Computed values

| compound | symmetry | system | theory | remark | result | observed |
|---|---|---|---|---|---|---|
| CuH3K | I4/mcm | neutral C_i defect, 30-atom cell, from the pure elements | PET-OMat-S (machine-learned potential) | - | E_f 1.3 eV | - |
| Au3Cd2(001) surface | C2/m | 14.2 Å film | PBEsol+D3(BJ) | - | theoretical E_gap 0.0 eV | - |
| MgSn2O3 | P21/m | (010) surface, 6.0 Å film | DFT (PBEsol) | - | CBM depth below vacuum 3.1 eV | - |
| face-centered cubic palladium(110) surface | - | 7.0 Å film | DFT (PBE) | - | specific surface energy 1.6 J m⁻² | Pd (fcc, Fm-3m): mean surface energy 2.1 J/m² |
| zinc silicate-II | - | neutral V_Si defect, 28-atom cell, from the pure elements | DFT (PBEsol) | - | E_f 14.7 eV | - |
| AsIn4O10P | P1 | - | DFT (PBE) | - | v_t (polycrystal) 2.695 km/s; θ_D from elastic constants 375.0 K | - |
| Si2CGe | R3m | neutral Ge-on-Si antisite (4-fold site), 28-atom cell, from the pure elements | RPBE | doubtful: it includes the strain energy of another functional's geometry | E_f 0.8 eV | - |
| Al2AsBi(11-20) surface | R3m | 4.2 Å film | DFT (PBEsol) | - | ionization energy 5.1 eV | - |
| MoSSe | P-6m2 | Fe_Mo defect (next to 6 Se), 1 in 8 | vdW-DF-cx | doubtful: it includes the strain energy of another functional's geometry | substitution energy 2.3 eV | - |
| A15 trichromium silicide | - | - | optB86b-vdW | - | electronic DOS in a window of about ±0.4 eV centered on the Fermi energy 0.685 states/eV per atom | - |
| GeO4Ti | Cmmm | neutral V_Ti defect, 24-atom cell | vdW-DF | doubtful: the moment doesn't fit the electron count, so bands are partly filled on this k-mesh | theoretical max. energy gap near E_F 2.204 eV; theoretical energy gap between occupied and unoccupied states 0.000 eV | - |
| ordered MgSe0.25Te0.75 | Cm | - | HSEsol | - | theoretical E_gap 2.7 eV | - |
| AlB2-type tantalum diboride | P6/mmm | - | DFT (PBEsol) | - | atomic volume 9 Å³/atom | volume 8.90 Å³/atom (diffraction) |
| Ga4TeSeS2 | - | neutral Ga-on-Te antisite in a sheet, 32-atom cell | vdW-DF-C09 | doubtful | WF 5.1 eV | - |
| CGe4Si4Sn | Cm | neutral Si_Ge defect (site 2 of 4), 30-atom cell, from the pure elements | revTPSS | doubtful: it includes the strain energy of another functional's geometry | E_f 0.0 eV | - |
| Bi2Sb2Se3Te3 | C2/m | - | PET-MAD-S 1.6+D3(BJ) (machine-learned potential) | - | atomic volume 31 Å³/atom | - |